Calculations on substitutional P on the Se site (site 1 of 6) in Zn5CdSe6 (Cm, no. 8) (1 in 18) with HSE06 yield a theoretical widest gap near the Fermi level of 2.099 eV and a theoretical gap between filled and empty levels of 0.000 eV. Experiment gives undoped Zn5CdSe6 (alloy, F-43m) a band gap of 2.43 eV (295 K, free-exciton photoluminescence).
Calculations on NbSr4Sb3O14 (Cm, no. 8) with SOGGA11 yield a mean electron mass of 0.53 electron masses.
Calculations on Mo substituting for V in Sr3MgV2O9 (P-3m1) (1 in 6) with HSE06 (remark: doubtful: it includes the strain energy of another functional's geometry) yield a substitution energy of 1.29 eV.
With PBEsol, we obtain for the InNa5O4(010) surface (Pmmn, no. 59) (15.2 Å film) a surface energy of 0.72 J/m².
With mBEEF, we obtain for the (100) surface of VHfTaC3 (I4mm) (9.4 Å film) a work function of 3.86 eV.
With PET-OMat-S (machine-learned potential), we obtain for the (110) surface of Nb4VMn5 (P4/mmm) (8.5 Å film) a surface energy of 2.35 J/m².
Calculations on the Sn2PbSSe2(110) surface (I4/mmm, no. 139) (11.8 Å film) with PBEsol yield an ionization potential of 4.08 eV.
Calculations on the GdO2(010) surface (C2/m, no. 12) (7.8 Å film) with PBEsol yield a net moment of 2.33 μB per atom.